{"compound": "Ir3Si", "space_group": "Pm-3m", "system": "on the lattice of Ni3Si", "method": "GGA-PBEsol", "average DOS within approximately ±0.2 eV of the Fermi level [states/eV per atom]": 0.683, "mean Fermi velocity ⟨vF⟩ [10⁵ m/s]": 3.989}
{"compound": "monoclinic Al3B5N8", "space_group": "C2", "method": "BLYP", "remark": "doubtful", "hole effective mass mh* harmonically averaged over directions [mₑ]": 1.458}
{"compound": "orthorhombic tungsten titanium oxide WTiO4", "space_group": "Cmmm", "system": "at 2 GPa", "method": "r²SCAN", "average DOS within approximately ±0.2 eV of the Fermi level [states/eV per atom]": 0.583}
{"compound": "Ruddlesden-Popper Sr2TiO4", "space_group": "I4/mmm", "system": "at 15 GPa", "method": "rigid-ion Morse (force field)", "lowest q = 0 optical phonon frequency ν_opt (minus sign if imaginary) [cm-1]": 123.0}
{"compound": "SiGe5N8", "space_group": "Pm", "system": "-2% biaxial strain in the (010) plane", "method": "PBE+D3(BJ)", "electron effective mass [mₑ]": 0.31}
{"compound": "CaPbTi2O6", "space_group": "P4mm", "method": "GGA-PBEsol", "E_f [eV/atom]": -2.82}
{"compound": "AgCu4Al5", "space_group": "C2/m", "method": "r²SCAN", "cell length a [Å]": 12.25, "b [Å]": 4.062, "cell length c [Å]": 7.041, "mass per unit volume [g cm⁻³]": 5.706, "mean nearest-neighbour (NN) spacing [Å]": 2.480, "conventional unit cell angle β [degrees]": 124.4}
{"compound": "trigonal TiSi3C3Sn", "space_group": "P3m1", "method": "r²SCAN+rVV10", "E_f [eV/atom]": 0.29}
{"compound": "hexagonal cesium titanium chloride CsTiCl3", "space_group": "P6_3/mmc", "method": "PET-OMat-S (machine-learned potential)", "E_f [eV/atom]": -1.87, "observed": "formation enthalpy -245.7 kcal/mol, or -2.131 eV/atom"}
{"compound": "HfTaSi", "space_group": "Amm2", "system": "+3% uniaxial strain along [010], other dimensions held", "method": "GGA-PBEsol", "average DOS within approximately ±0.2 eV of the Fermi level [states/eV per atom]": 0.742}
{"compound": "Hf3ZrCN3", "space_group": "R3m", "system": "+1% uniaxial strain along [0001]", "method": "GGA-PBE", "mean lateral strain ε_lat [%]": -0.251}
{"compound": "rhombohedral NbBSi2", "space_group": "R3m", "system": "+1.5% biaxial strain in the (0001) plane", "method": "WC", "average DOS within approximately ±0.2 eV of the Fermi level [states/eV per atom]": 0.448, "mean Fermi velocity ⟨vF⟩ [10⁵ m/s]": 5.069}
{"compound": "CaH2O2", "system": "isolated sheet, +3% biaxial strain in its plane", "method": "GGA-PBE", "valence band maximum below the vacuum level [eV]": 4.92}
{"compound": "cubic cobalt nitride Co4N", "space_group": "Pm-3m", "method": "DFT-LDA", "average DOS within approximately ±0.2 eV of the Fermi level [states/eV per atom]": 1.389, "spin polarization P close to the Fermi level [%]": -74.86, "largest on-site spin moment [μB]": 1.865, "observed": "Co4N (Pm-3m): ordered moment 1.48 μB (film, for Co, 300 K, XMCD)"}
{"compound": "B2NP", "space_group": "P-6m2", "method": "DFT-LDA", "K0 [GPa]": 97}
{"compound": "orthorhombic SnSi2Ge3", "space_group": "C222", "method": "PET-OMat-S (machine-learned potential)", "arithmetic mean of the Voigt and Reuss shear moduli [GPa]": 41.30, "E_Hill [GPa]": 100.7}
{"compound": "cristobalite-type BPO4", "space_group": "I-4", "method": "r²SCAN", "mean atomic volume [Å3/atom]": 10.5, "observed": "volume 10.38 Å³/atom (diffraction)"}
{"compound": "monoclinic calcium gold nickel germanide Ca6Au14NiGe7", "space_group": "Pm", "method": "GGA-PBE", "calculated k-mesh bandgap (can be wider than the actual bandgap, values under 0.1 eV given as 0) [eV]": 0.00}
{"compound": "rhombohedral perovskite KNbO3", "method": "GGA-PBE", "E_f [eV/atom]": -2.52, "observed": "KNbO3 (orthorhombic perovskite, Amm2): formation enthalpy -1336 kJ/mol (powder, 298 K, oxide melt solution calorimetry with thermochemical cycle)"}
{"compound": "W2MoO9", "space_group": "Cmmm", "method": "GGA-PBE", "arithmetic mean of the Voigt and Reuss shear moduli [GPa]": 110.6, "E_Hill [GPa]": 273.0}
{"compound": "tetragonal titanium niobium nitride TiNbN2", "space_group": "P4/mmm", "method": "PET-MAD-S 1.6 (machine-learned potential)", "E_f [eV/atom]": -1.56}
{"compound": "Li2GeO3", "space_group": "Cmc21", "system": "-0.5% biaxial strain in the (010) plane", "method": "GGA-PBE", "electron effective mass [mₑ]": 0.53}
{"compound": "orthorhombic SeSnO4", "space_group": "Cmmm", "method": "GGA-PBEsol", "hole effective mass mh* harmonically averaged over directions [mₑ]": 0.604}
{"compound": "monoclinic Fe4Pd2PtNi intermetallic", "space_group": "C2/m", "system": "on the lattice of Fe4Co2PtNi", "method": "GGA-PBE", "calculated band gap Eg [eV]": 0.00}